Calculated properties

crystal & symmetry & system & theory & remark & result & observed \\
\hline
rhombohedral S & R-3 & - & rev-vdW-DF2 & - & volume 22.6 Å³/atom & volume 24.10 Å³/atom (diffraction) \\
Cu4Ag2Al9 & No. 12 & -0.75% [010] uniaxial strain & EAM (force field) & - & volume 15.5 Å³/atom & - \\
CsLi2Cl3 & No. 115 & same cell size and shape as CsLi2Br3 & r²SCAN+SOC & - & mean electron effective mass 0.45 m_e & - \\
YSc2Al2N5 & No. 160 & (0001) plane strained biaxially by -3% & r²SCAN & - & volume 10.3 Å³/atom & - \\
C4Te6 & No. 14 & - & LDA & - & mean electron effective mass 0.59 m_e & - \\
VCrIr6 & No. 123 & - & MACE-MPA-0 (machine-learned potential) & - & formation energy -0.35 eV/atom & - \\
TlTeS & No. 14 & - & LDA & doubtful: it includes the strain energy of another functional's geometry & formation energy -0.12 eV/atom & - \\
TiMoGe & No. 62 & -1% [010] uniaxial strain & PET-OMat-S (machine-learned potential) & - & volume 15.9 Å³/atom & - \\
Bi3InSe6 & R-3m & R-3m order with 0% unlike pairs & r²SCAN+D3(BJ) & doubtful: the gap is so narrow that the bands may be crossed or inverted & theoretical band gap 0.09 eV & Bi1.5In0.5Se3 (alloy, R-3m): band gap 0.6 eV (film, optical) \\
TaMo & No. 227 & - & OFR2 & doubtful & mean Fermi velocity 6.736 10⁵ m/s & - \\
ScNiGa & No. 189 & -1.5% [1-100] uniaxial strain & r²SCAN & - & uniaxial stress, positive in tension -1.814 GPa & - \\
FePd2PtNi4 & No. 47 & - & optB86b-vdW & - & density of states within about 0.2 eV of the Fermi level 1.252 states/eV per atom; spin polarisation near the Fermi level -57.82 %; largest spin moment on one atom 2.968 μB & - \\
PtO2F & No. 20 & - & PBEsol & - & lowest optical phonon at the zone centre (negative if imaginary) 77.16 cm⁻¹ & - \\
CdSiBr6 & R-3 & - & r²SCAN & - & elastic constant C33 65.63 GPa; elastic constant C44 15.67 GPa; Poisson's ratio (Hill average) 0.277; longitudinal speed of sound in a polycrystal 3.200 km/s; transverse speed of sound in a polycrystal 1.777 km/s; elastic Debye temperature 195.7 K & - \\
Au8Li & I4/mmm & - & HISS & - & theoretical band gap 0.00 eV & - \\
alpha-PbO2-type tin dioxide & No. 60 & - & WC & doubtful & hole mass (harmonic mean over directions) 2.201 m_e & - \\
silicon carbide & No. 115 & (001) plane strained biaxially by +1% & MEAM (force field) & - & volume 10.6 Å³/atom & unstrained SiC (24-layer polytype, R3m): volume 10.37 Å³/atom (diffraction) \\
Cr4CP3 & C2 & at 12 GPa & MS-B86bl & - & theoretical band gap 0.00 eV & - \\
Mg2Ga2Sn3 & No. 2 & - & PET-MAD-S 1.6 (machine-learned potential) & doubtful & shear modulus (Hill average) 12.31 GPa; Young's modulus (Hill average) 33.92 GPa; Poisson's ratio (Hill average) 0.378; longitudinal speed of sound in a polycrystal 3.373 km/s; transverse speed of sound in a polycrystal 1.494 km/s; elastic Debye temperature 175.5 K & - \\
carbon & No. 12 & - & SCC-DFTB (tight binding) & - & mean electron effective mass 0.85 m_e & C (diamond, Fd-3m): electron mass 0.386 m_e (single crystal, conductivity, time-resolved cyclotron resonance) \\
Hf3V2Se9Te & No. 156 & - & r²SCAN+rVV10 & - & volume 24.0 Å³/atom & - \\
C8H20AsLiO4 & No. 15 & - & PBEsol+D3(BJ) & - & largest spin moment on one atom 0.725 μB & - \\
Ag8Li & P-3m1 & - & PBEsol & - & volume 16.5 Å³/atom & - \\
NbMoRuPt & No. 216 & - & PET-OMat-S (machine-learned potential) & without LO-TO splitting & highest zone-center phonon frequency 165 cm-1 & - \\